Calculated properties

| crystal | space group | system | method | remark | result | experiment |
|---|---|---|---|---|---|---|
| SiSe | P2_1/c | temperature: 600, bands: hse06, carriers: holes, doping: 19 | strained cells' levels (r2SCAN, without spin-orbit coupling) | - | holes' deformation potential 2.3 eV | - |
| weberite-type U2Ba2O7 | - | - | r2SCAN meta-GGA | - | density 7.52 g/cm³; energy above competing phases -85 meV/atom; cohesive energy 6.72 eV/atom | - |
| Sc2MnNiO6 | P2_1/c | - | Boltzmann equation in r2SCAN+U | without scattering by spins | ratio of the best direction's lattice thermal conductivity to the worst's at 300 K by the Boltzmann equation in r2SCAN+U 1.23; lattice thermal conductivity in its worst direction at 300 K by the Boltzmann equation in r2SCAN+U 4.39 W/(m K); mean lattice thermal conductivity at 300 K by the Boltzmann equation in r2SCAN+U 4.93 W/(m K) | - |
| AlTcHf2 | Fm-3m | - | r2SCAN meta-GGA | - | logarithmic mean energy of the phonons that couple in r2SCAN 15.4 meV; product of λ and the phonons' mean square energy in r2SCAN 94 meV² | - |
| Pt6MnZr | Fm-3m | - | r2SCAN meta-GGA | - | magnetisation 0.00 T; size of the spin polarisation at Fermi level 0.00 % | - |
| CeOBr2 | P6_3/mmc | - | HSE06+D3 | - | volume 22.3 Å³ per atom | - |
| AlZr3N4 | Pm-3m | (310) surface | r2SCAN meta-GGA | - | surface energy 1.39 J/m² | - |
| ZrAs | Fm-3m | - | r2SCAN meta-GGA | - | spread of the superconducting gap over the Fermi surface in r2SCAN 68 %; coherence length without defects in r2SCAN 72 nm; London penetration depth without defects in r2SCAN 45 nm; product of λ and the phonons' mean square energy in r2SCAN 196 meV²; logarithmic mean energy of the phonons that couple in r2SCAN 12.5 meV | - |
| FeMgLiO3 | Imm2 | - | r2SCAN+U | - | volume 9.0 Å³ per atom | - |
| GaRuCo2 | Fm-3m | - | r2SCAN meta-GGA | - | density 9.64 g/cm³; energy above competing phases 86 meV/atom; cohesive energy 4.73 eV/atom; states at Fermi level 0.25 per eV per atom | - |
| half-Heusler SnNiHf | - | - | r2SCAN meta-GGA | - | volume 18.6 Å³ per atom | volume 18.77 Å³/atom (diffraction) |
| Bi2W2O9 | Pbcn | - | PBEsol, on the structure from r2SCANh | - | electronic permittivity in PBEsol 6.03 | - |
| GaPO4 | I-4 | - | DD-r2SCANH with spin-orbit coupling | - | excess of the least direct gap over the band gap by DD-r2SCANH 0.30 eV | - |
| Nb2BS | P63/mmc | (0001) surface | r2SCAN meta-GGA | - | work function 5.10 eV | - |
| SnIn2ZnO6 | R3 | - | PBEsol, with HSE06's band energies | - | weighted hole mobility, the mobility times the density-of-states mass to the power 3/2 110 cm²/(V s); hole mobility in the basal plane, where the crystal is tetragonal, trigonal or hexagonal 2 cm²/(V s) | - |
| AgGe2Te3 | Immm | (103) surface | r2SCAN+rVV10 | - | work function 4.91 eV | - |
| In4Co2Sc3 | P-6 | - | r2SCAN+rVV10 | - | shear modulus 54 GPa; Young's modulus 136 GPa | - |
| FeSi-type MnSi | - | - | r2SCAN, Reuss's bound at 300 K | - | Reuss bulk modulus at 300 K by r2SCAN 169.5 GPa | bulk modulus 167 GPa (X-ray diffraction in a diamond anvil cell) |
| Al8CoZr2(113) surface | P4/mmm | non-spin-polarized | r2SCAN meta-GGA | - | surface energy 1.45 J/m² | - |
| Ga3BN4 | Cm | - | r2SCANh | - | volume 9.9 Å³ per atom | - |
| HgMg3Te4 | P-43m | - | HSE06 hybrid DFT | - | calculated least direct gap 1.99 eV; calculated band gap with spin-orbit coupling 1.70 eV | - |
| Co2NbB | P2_1/c | wavelength: 920, thickness: 10 | DFT (PBEsol) | - | least plasma energy over polarisations 2.05 eV; ratio of the second-greatest to the greatest of the three principal plasma energies 0.81; reflectance at 920 nm 61 %; plasmonic quality −ε1/ε2 at 920 nm 0.00; lightness L* 80; redness a* -1 | - |
| InCd2AgSe4(31-1) surface | Cm | - | r2SCAN+rVV10 | - | surface energy 0.47 J/m² | - |
| Sb3Te2 | P-3m1 | - | vdW-DF3-opt2 | - | density 6.44 g/cm³; energy above competing phases 4 meV/atom; states at Fermi level 0.03 per eV per atom | - |